Calculations on AgTlSnF6 [P312] with GW (G0W0 from r2SCAN) yield a calculated width of the largest electronic gap close to E_F of 6.194 eV and a calculated electronic gap between occupied and empty levels of 6.194 eV.
With HSE06, we obtain for an arsenic atom occupying a lead lattice site (As_Pb) (site 1 of 2) in orthorhombic lead(II,IV) oxide [Pbam] (substituted fraction x = 1/12) (remark: doubtful: a missing or small moment may come from starting with too little spin, or none) a calculated width of the largest electronic gap close to E_F of 0.611 eV, a calculated electronic gap between occupied and empty levels of 0.000 eV, a net spin magnetic moment per cell of 0.000 Bohr magnetons and a maximum local spin moment of 0.000 Bohr magnetons. When undoped Pb3O4 (red lead, P42/mbc) is measured, the band gap is 2.14 eV.
Calculations on a gallium atom occupying an indium lattice site (Ga_In) (site 1 of 2) in monoclinic ordered In0.6Al0.4P [C2] (with 16.7% gallium) with HSE06 yield a calculated width of the largest electronic gap close to E_F of 2.355 eV and a calculated electronic gap between occupied and empty levels of 2.355 eV. When In0.6Al0.4P (alloy, P63mc) is measured, the band gap is 2.23 eV (nanostructure, 300 K, photoluminescence).
Calculations on a selenium atom occupying an oxygen lattice site (Se_O) (site 3 of 3) in monoclinic Ba2F4O3W [Cc] (substituted fraction x = 1/12) with RS-DDH yield a calculated width of the largest electronic gap close to E_F of 4.870 eV and a calculated electronic gap between occupied and empty levels of 4.870 eV.
Calculations on a gallium atom occupying a silicon lattice site (Ga_Si) in trigonal magnesium orthosilicate [P-3m1] (substituted fraction x = 1/6) with HSE06 yield a calculated width of the largest electronic gap close to E_F of 5.405 eV, a calculated electronic gap between occupied and empty levels of 0.828 eV, a net spin magnetic moment per cell of 1 Bohr magnetons and a maximum local spin moment of 0.298 Bohr magnetons. When undoped Mg2SiO4 (forsterite, olivine, Pnma) is measured, the band gap is 8.8 eV (approximate).
Calculations on a magnesium atom occupying a cadmium lattice site (Mg_Cd) in monoclinic AsCdSbSn [Cc] (substituted fraction x = 1/8) with HSE06 yield a calculated width of the largest electronic gap close to E_F of 0.255 eV and a calculated electronic gap between occupied and empty levels of 0.255 eV.
With LDA, we obtain for a neutral oxygen self-interstitial (O_i) in orthorhombic germania [Pna21] (supercell of 24 atoms) a calculated width of the largest electronic gap close to E_F of 2.868 eV and a calculated electronic gap between occupied and empty levels of 2.868 eV. In experiments on undoped GeO2 (rutile, P42/mnm), the band gap is 4.68 eV.
With TASK, we obtain for a boron atom occupying a carbon lattice site (B_C) in rhombohedral C2K2MgO6 [R-3m] (substituted fraction x = 1/8) a calculated width of the largest electronic gap close to E_F of 5.673 eV and a calculated electronic gap between occupied and empty levels of 0.151 eV.
Calculations on a neutral gallium vacancy (V_Ga) in rhombohedral ordered In0.25Ga0.25Al0.5P [R3m] (supercell of 32 atoms) with LAK (remark: doubtful: the moment doesn't fit the electron count, so bands are partly filled on this k-mesh) yield a calculated width of the largest electronic gap close to E_F of 1.412 eV and a calculated electronic gap between occupied and empty levels of 0.000 eV.
With r2SCANh, we obtain for a neutral lutetium vacancy (V_Lu) in cubic H6LuNaRu [F-43m] (supercell of 36 atoms) a calculated width of the largest electronic gap close to E_F of 1.394 eV, a calculated electronic gap between occupied and empty levels of 0.774 eV, a net spin magnetic moment per cell of 3 Bohr magnetons and a maximum local spin moment of 0.631 Bohr magnetons.
With EV93, we obtain for orthorhombic CGeSiSn [I212121] a calculated width of the largest electronic gap close to E_F of 0.633 eV and a calculated electronic gap between occupied and empty levels of 0.633 eV.
With HSE06, we obtain for a neutral sulfur vacancy (V_S) in rhombohedral NaRhS2 [R-3m] (supercell of 28 atoms) a calculated width of the largest electronic gap close to E_F of 1.394 eV and a calculated electronic gap between occupied and empty levels of 1.394 eV.
Calculations on a selenium atom occupying a chlorine lattice site (Se_Cl) (3-fold site) in monoclinic BeCl3Cs [C2/m] (substituted fraction x = 1/18) with HSE06 yield a calculated width of the largest electronic gap close to E_F of 3.703 eV, a calculated electronic gap between occupied and empty levels of 2.214 eV, a net spin magnetic moment per cell of 1 Bohr magnetons and a maximum local spin moment of 0.543 Bohr magnetons.
Calculations on a strontium atom occupying a barium lattice site (Sr_Ba) in rhombohedral double perovskite Ba2BiO6Ta (substituted fraction x = 1/8) with r2SCAN+D3(BJ) yield a calculated width of the largest electronic gap close to E_F of 3.006 eV and a calculated electronic gap between occupied and empty levels of 3.006 eV. Experiment gives Ba2BiO6Ta (R-3) a band gap of 3.2 eV (film, 40 nm, optical absorption).
With vdW-DF3-opt2, we obtain for a neutral Te vacancy (next to 1 Hg, 1 Pb and 2 Zn) in PbHgZn2Te4 [Pmm2] (32-atom cell) a calculated width of the largest electronic gap close to E_F of 0.831 eV and a calculated electronic gap between occupied and empty levels of 0.831 eV.
With B3LYP, we obtain for a rhodium atom occupying a germanium lattice site (Rh_Ge) (4-fold site) in gamma-germanium(IV) nitride (substituted fraction x = 1/12) (remark: doubtful: the run may have ended in a false, metastable or unconverged electronic or spin state) a calculated width of the largest electronic gap close to E_F of 0.360 eV, a calculated electronic gap between occupied and empty levels of 0.000 eV, a net spin magnetic moment per cell of 0.250 Bohr magnetons and a maximum local spin moment of 0.169 Bohr magnetons.
With SCAN0, we obtain for a lithium atom occupying an aluminum lattice site (Li_Al) in zinc-blende aluminum nitride (substituted fraction x = 1/27) a calculated width of the largest electronic gap close to E_F of 3.162 eV, a calculated electronic gap between occupied and empty levels of 0.000 eV, a net spin magnetic moment per cell of 2 Bohr magnetons and a maximum local spin moment of 0.328 Bohr magnetons. Experimentally, undoped AlN (zinc blende, F-43m) has a band gap of 5.34 eV (indirect).
Calculations on a neutral chlorine vacancy (V_Cl) in trigonal CdCl6IrRb [P312] (supercell of 27 atoms) with DD-RSH-CAM yield a calculated width of the largest electronic gap close to E_F of 5.137 eV, a calculated electronic gap between occupied and empty levels of 5.137 eV, a net spin magnetic moment per cell of 1 Bohr magnetons and a maximum local spin moment of 0.702 Bohr magnetons.
With HSE06, we obtain for a neutral chlorine vacancy (V_Cl) (site 4 of 6) in triclinic molybdenum nitride trichloride [P-1] (supercell of 40 atoms) a calculated width of the largest electronic gap close to E_F of 1.580 eV, a calculated electronic gap between occupied and empty levels of 1.037 eV and a net spin magnetic moment per cell of 1 Bohr magnetons.
With HSE06, we obtain for a gold atom occupying an yttrium lattice site (Au_Y) (site 1 of 3) in monoclinic yttria [C2/m] (with 16.7% gold) (remark: doubtful: the cells may differ in a second way, such as a distortion that only some of them made, so their differences needn't come from the stated change) a calculated width of the largest electronic gap close to E_F of 3.732 eV and a calculated electronic gap between occupied and empty levels of 3.732 eV. Experimentally, undoped Y2O3 (Ia-3) has a band gap of 5.6 eV (approximate).
Calculations on a silicon atom occupying an aluminum lattice site (Si_Al) (site 4 of 5) in trigonal Al5AsGaP5 [P3m1] (substituted fraction x = 1/20) with HSE06 yield a calculated width of the largest electronic gap close to E_F of 1.625 eV and a calculated electronic gap between occupied and empty levels of 0.000 eV.
Calculations on a neutral oxygen self-interstitial (O_i) in trigonal Mn2O6Ti [P-31m] (supercell of 27 atoms) with HSE06 (remark: not the ground state) yield a calculated width of the largest electronic gap close to E_F of 2.137 eV, a calculated electronic gap between occupied and empty levels of 2.137 eV, a net spin magnetic moment per cell of 18 Bohr magnetons and a maximum local spin moment of 2.899 Bohr magnetons.
Calculations on Ca substituting for Ba in BaLa2ZnO5 [I4/mcm] (1 in 4) with r²SCAN yield a calculated width of the largest electronic gap close to E_F of 3.674 eV and a calculated electronic gap between occupied and empty levels of 3.674 eV. When BaLa2ZnO5 (I4/mcm) is measured, the optical gap is 4.7 eV (roughly, from a Tauc plot for an indirect gap, at an unstated temperature, by diffuse reflectance, on a powder).
Calculations on an antimony atom occupying a selenium lattice site (Sb_Se) in cubic Au3Se4V [P-43m] (substituted fraction x = 1/16) with HSE06 yield a calculated width of the largest electronic gap close to E_F of 1.133 eV and a calculated electronic gap between occupied and empty levels of 0.000 eV.